{"formula": "TiGeSi", "sg": "Fdd2", "xc": "GGA-PBEsol", "ΔE_f [eV per atom]": -0.6}
{"formula": "TaNbIn", "sg": "I4mm", "xc": "r2SCAN meta-GGA", "c-axis resistivity scaling figure of merit (ρ_0λ) [10⁻¹⁶ Ω m²]": 41.05}
{"formula": "CsNaZn2Sb2", "sg": "P-3m1", "xc": "GGA-PBEsol", "Θ_D (elastic) [K]": 208.9}
{"formula": "TiNiP", "sg": "P63/mmc", "xc": "GGA-PBEsol", "ρλ figure of merit for basal-plane transport [10⁻¹⁶ Ω m²]": 12.47, "c-axis resistivity scaling figure of merit (ρ_0λ) [10⁻¹⁶ Ω m²]": 7.311, "Hill-averaged Poisson ratio": 0.304, "aggregate compressional wave velocity V_P [km s⁻¹]": 7.043, "transverse wave speed c_T in a polycrystalline solid [km s⁻¹]": 3.738, "Θ_D (elastic) [K]": 531.1}
{"formula": "GaBP2", "sg": "P-4m2", "case": "[001] axis strained uniaxially by -1%", "xc": "PET-OMAD-S (machine-learned potential)", "mean phonon thermal conductivity κ_ph at a temperature of 300 K [W m⁻¹ K⁻¹]": 83.04, "κ_lat ⊥ c at 300 K [W m⁻¹ K⁻¹]": 95.00, "c-axis lattice thermal conductivity at 300 K [W m⁻¹ K⁻¹]": 59.13, "isotopically pure lattice thermal conductivity κ_pure at 300 K, averaged over x, y and z [W m⁻¹ K⁻¹]": 90.88}
{"formula": "Y4TiAl5", "sg": "P4/mmm", "xc": "HSE06 hybrid DFT", "DOS within ~0.2 eV of E_F [states/eV per atom]": 0.247, "spin polarisation in the vicinity of the Fermi level [%]": -16.97, "maximum local spin moment [μB]": 1.188}
{"formula": "VWCN", "sg": "P3m1", "case": "[11-20] axis strained uniaxially by +1.6%", "xc": "r²SCAN+SOC", "V/N [A^3/atom]": 10}
{"formula": "CdSrICl3", "sg": "R3m", "xc": "DFT-LDA", "harmonic average of the effective mass of holes over crystal directions [m_0]": 0.847}
{"formula": "Sc2Co5IrB4", "sg": "Cmmm", "xc": "r2SCAN meta-GGA", "ΔE_f [eV per atom]": -0.5}
{"formula": "Zn3SSe2", "sg": "I-4m2", "xc": "HSE06 hybrid DFT", "calculated direct gap E_g,dir [eV]": 2.564}
{"formula": "CuGeF6", "sg": "P-1", "case": "-1.5% equibiaxial strain in (001), other strain components zero", "xc": "GGA-PBEsol", "magnetic moment per atom [μB/atom]": 0.1}
{"formula": "BiInS3", "sg": "P21/m", "case": "+1.6% biaxial strain in the (010) plane, other dimensions held", "xc": "HSE06 hybrid DFT", "calculated direct gap E_g,dir [eV]": 2.354, "experiment": "BiInS3 (Pnma): band gap = 1.3 eV (film, 500 nm, optical absorption)"}
{"formula": "PbSn3S4", "sg": "Cmmm", "xc": "GGA-PBEsol", "bulk modulus B_0 [GPa]": 61}
{"formula": "delafossite silver indium oxide", "case": "biaxially strained by -0.8% in the (11-20) plane", "xc": "r2SCAN meta-GGA", "energy difference ΔE with respect to the unstrained lattice [meV per atom]": 1.732, "mean in-plane stress (negative in compression) [GPa]": -2.148}
{"formula": "InAl2P2As", "sg": "I-4m2", "xc": "r2SCAN meta-GGA", "remark": "doubtful", "CBM effective mass [m_0]": 0.34}
{"formula": "LaY2NC2", "sg": "P-3m1", "xc": "MACE-MPA-0 (machine-learned potential)", "bulk modulus B_0 [GPa]": 104}